DFT results

DFT (PBEsol) run on BaSrPo2 (No. 123) finished: bulk modulus = 30 GPa
HSE12s run on lithium titanium nitride Li2TiN2 (No. 164), (11-20) slab, 6.1 Å thick film finished: VBM depth below vacuum = 4.4 eV
MACE-MPA-0 (machine-learned potential) run on La3PdGa3Ge2 (P-62m) finished: bulk modulus = 62 GPa
r2SCAN meta-GGA run on rubidium scandium silver fluoride Rb2ScAgF6 (No. 148) (remark: doubtful: the cell is unstable against strain in DFT) finished: c11 = 42.02 GPa, c12 = 77.54 GPa, c13 = 41.91 GPa, c33 = 56.65 GPa, c44 = 4.50 GPa
AM05 run on Sc2HfGe2 (P4/mbm), (100) surface, 7.1 Å film finished: near-Fermi-level density of states (DOS, window half-width ≈ 0.2 eV) = 1.514 states/eV per atom
r2SCAN meta-GGA run on Sc-Ir-Cu compound Sc3Ir2Cu (No. 65), neutral interstitial He, supercell size: 24 atoms finished: near-Fermi-level density of states (DOS, window half-width ≈ 0.4 eV) = 0.437 states/eV per atom
rMS-RPBEl run on Sr-Tl compound SrTl (No. 221), (110) slab, 17.0 Å thick film finished: work function = 2.8 eV
r2SCAN meta-GGA run on magnesium rhodium nickel nitride MgRh2NiN (No. 123), neutral missing N atom, supercell size: 30 atoms finished: mean radial shift ⟨Δr⟩ of the defect's first neighbours (negative if inward) = -0.048 Å, maximum host-atom displacement Δr_max = 0.093 Å
r2SCAN meta-GGA run on V-Au compound VAu8 (No. 139), (001) slab, 4.0 Å thick film (remark: not the ground state) finished: net spin moment = 0.3 μB per atom
TASK run on lithium bismuth antimonide Li9BiSb2 (No. 71), (001) slab, 13.9 Å thick film finished: electron affinity (EA) = 1.5 eV
SCAN run on Zr5Sc3Pb8 (Cm) (remark: doubtful: it includes the strain energy of another functional's geometry) finished: formation energy per atom = -0.4 eV per atom
DFT (PBEsol) run on Nb2CrMn (Fm-3m), (110) surface, 10.8 Å film finished: net spin moment = 0.3 μB per atom
EAM (force field) run on Fe-Co-Pd compound Fe5CoPd4 (No. 47) finished: volume per atom = 13 Å³ per atom
DFT (PBEsol) run on aluminum zirconium carbide Al4Zr2C5 (No. 166), substitutional Cl impurity at the C site (next to 3 Al and 3 Zr), site fraction 1/20 finished: substitution energy = -0.4 eV
PET-MAD-S 1.6+D3(BJ) (machine-learned potential) run on ZnAs2F12 (P-1) finished: formation energy per atom = -2.4 eV per atom
rev-vdW-DF2 run on Mg2BiPO6 (No. 63), substitutional Se impurity at the O site (4-fold site), site fraction 1/24 finished: calculated largest energy gap near the Fermi level = 2.685 eV, calculated E_LUMO − E_HOMO = 2.685 eV
DFT (PBEsol) run on Ti-Ni-Ag-Al compound Ti6NiAg3Al2 (No. 107) finished: bulk modulus = 126 GPa
r2SCAN meta-GGA run on manganese mercury telluride MnHgTe2 (No. 166) (remark: doubtful: it includes the strain energy of another functional's geometry) finished: formation energy per atom = -0.2 eV per atom
HSE06 hybrid DFT run on Sc4Pd2AgIn (R-3m), (10-10) surface, 6.8 Å film finished: work function = 3.5 eV
PET-OMAD-S (machine-learned potential) run on SrPb3Ge2Se8 (C2) finished: volume per atom = 28 Å³ per atom
DFT (PBEsol) run on strontium magnesium palladium silicide SrMgPdSi2 (No. 119), neutral antisite Pd on the Si sublattice, supercell size: 25 atoms, reference: pure elements finished: formation energy E_f = 0.3 eV
r²SCAN+D3(BJ)-ATM run on Ca-Au-In compound CaAu2In2 (No. 139) finished: calculated band-gap energy = 0.0 eV
DFT-LDA run on Sn2GeSi2 (No. 12) finished: near-Fermi-level density of states (DOS, window half-width ≈ 0.2 eV) = 0.044 states/eV per atom
HSE06 hybrid DFT run on strontium palladium gold arsenide SrPdAuAs2 (No. 129) (remark: doubtful: it includes the strain energy of another functional's geometry) finished: formation energy per atom = -0.7 eV per atom
r2SCAN meta-GGA run on Rb4OBr2 (100) surface (No. 139), 5.4 Å thick film finished: electron affinity (EA) = 1.0 eV
DFT (PBEsol) run on magnesium cadmium zinc oxide MgCdZnO3 (No. 12), substitutional Y impurity at the Mg site, site fraction 1/6 finished: substitution energy = -1.6 eV
HSE06 hybrid DFT run on Ba-Mg-Ag compound BaMgAg, (001)-oriented film, thickness ≈ 9 Å, indices referred to the ordered cell, Eu substituted for the outermost Ba (remark: doubtful) finished: near-Fermi-level density of states (DOS, window half-width ≈ 0.2 eV) = 0.544 states/eV per atom
rVV10+SOC run on plutonium tribromide (PuBr3) (No. 63), two-dimensional crystal, layer number N = 1 finished: net spin moment = 1.2 μB per atom
TASK run on manganese rhenium oxide Mn3ReO6 (No. 14) (remark: not the ground state; doubtful: the cells may be in different spin or electronic states, so their differences needn't come from the stated change) finished: maximum spin magnetic moment on a single atom = 4.569 Bohr magnetons; vs measured: ordered moment 4.5 μB (for Mn, 10 K, powder neutron diffraction)
HSE06 hybrid DFT run on Mg-Ag-Al compound Mg3Ag4Al (No. 139) finished: bulk modulus = 73 GPa
DFT (PBEsol) run on Ti2IrRhCo2Al2 (No. 115), neutral antisite Al on the Co sublattice (site 1 of 2), supercell size: 32 atoms finished: near-Fermi-level density of states (DOS, window half-width ≈ 0.4 eV) = 0.577 states/eV per atom, spin polarisation in the vicinity of the Fermi level = 26.65 %, total magnetization of the cell = 7.739 Bohr magnetons, maximum spin magnetic moment on a single atom = 1.006 Bohr magnetons
DFT (PBEsol) run on RuAl6Si2 (P-62m), (10-10) surface, 17.5 Å film finished: surface energy per unit area = 1.0 J/m2